Computed values

## WBO4 in I-4, tetragonal
DFT (PBEsol) results
volume: 16.4 Å³ per atom

## molybdenum(III) oxide (Mo2O3) in R-3c, rhombohedral, +1% [11-20] uniaxial strain
PET-MAD-S 1.6 (machine-learned potential) results
volume: 10.5 Å³ per atom

## Eu2Ni3 in P-3m1, trigonal
DFT (PBEsol) results
volume: 21.6 Å³ per atom

## Ga6NP4As in P3m1, at 10 GPa
r2SCAN meta-GGA results
volume: 17.5 Å³ per atom

## Sc3RuGa3Ge2 in P-62m, hexagonal
DFT (PBEsol) results
volume: 17.0 Å³ per atom

## Au5Ga3 in P4/mmm, tetragonal
r2SCAN meta-GGA results
volume: 17.3 Å³ per atom

## Pb2ZnS3 in Amm2, orthorhombic
r2SCAN meta-GGA results
volume: 24.4 Å³ per atom

## In4Al2Sb3As3 in P-4m2, tetragonal, under biaxial strain of +2.4% in the (001) plane
DFT (PBEsol) results
volume: 30.1 Å³ per atom

## UBi2O6 in P-3m1, trigonal
DFT (PBEsol) results
volume: 13.7 Å³ per atom

## GaAl3P2As2 in Amm2, orthorhombic, under biaxial strain of -0.8% in the (010) plane
HSE06 hybrid DFT results
volume: 21.4 Å³ per atom

## beta-indium monoselenide in P63/mmc, hexagonal
rVV10 results
volume: 30.9 Å³ per atom

## C3H6N8 in P-1, +1% biaxial strain in the (001) plane
r²SCAN+D3(BJ) results
volume: 8.5 Å³ per atom
measured: unstrained C3H6N8 (P-1): volume = 8.57 Å³/atom (150 K, diffraction)

## Pd3Cu2 in R-3m, rhombohedral
DFT-LDA results
volume: 13.0 Å³ per atom

## Hg2Zn3S2Te3 in R3m, +1.5% uniaxial strain along [1-100]
Stillinger-Weber (force field) results
volume: 26.8 Å³ per atom

## Be2Hf in P6/mmm, +0.75% uniaxial strain along [11-20]
r2SCAN meta-GGA results
volume: 13.1 Å³ per atom

## Rb2SiAsP in Ima2, orthorhombic
r2SCAN meta-GGA results
volume: 31.2 Å³ per atom